Formula, Space group, System, Method, Remark, Result, expt.
LaMn2NSi2, No. 65, uniaxially strained by -0.5% along [100], GGA-PBEsol, -, magnetization M 0.0 μB per atom, -
indium bismuth selenide (In2BiSe), No. 65, -, r²SCAN, -, atomic volume 28 A^3/atom, -
Ta-Ru-Al compound TaRu6Al5, No. 65, -, MACE-MPA-0 (machine-learned potential), -, atomic volume 14 A^3/atom, -
Ge2HfNi2Si2Zr3, No. 8, at 2.5 gigapascals, GGA-PBEsol, -, electronic DOS in a window of about ±0.2 eV centered on the Fermi energy 0.569 states/eV per atom, -
ordered GaP0.5As0.5, No. 123, -, rVV10, -, computed energy band gap 0.0 eV, "GaP0.5As0.5 (alloy, F-43m): band gap 2.0 eV (300 K)"
calcium gold zinc antimonide (Ca3Au2Zn2Sb4), No. 164, -1.2% isotropic strain within the (0001) plane, GGA-PBEsol, -, electronic DOS in a window of about ±0.4 eV centered on the Fermi energy 0.153 states/eV per atom; strain energy per atom 3.432 meV atom⁻¹; mean in-plane stress σ_∥ (positive = tensile) -1.805 GPa, -
Nb3Ir4Ge4, Immm, -, GGA-PBEsol, -, atomic volume 16 A^3/atom, -
Ag4Cd2OSSn2Te6, No. 8, -, r²SCAN, -, E_form -0.3 eV per atom, -
CoPt2Ni9, P-3m1, +1% biaxial strain in the (0001) plane, GGA-PBEsol, -, lattice constant a 5.088 Å; length of lattice vector c 6.118 Å; density 11.83 g/cm^3; mean nearest-neighbour distance 2.478 Å; shortest bond length from Co to its first coordination sphere 2.462 Å; longest Co–X distance (X = first-shell neighbor) 2.544 Å, -
KSrAs, P4/nmm, on the lattice of KSrSb, LDA, -, computed minimum direct energy gap 0.592 eV, -
indium gallium magnesium oxide (InGaMgO4), No. 160, -, LDA, -, E_form -2.2 eV per atom, -
Sr2FePtO6, R-3, -, SevenNet-0 (machine-learned potential), without LO-TO splitting, top zone-centre optical mode 658 cm-1, -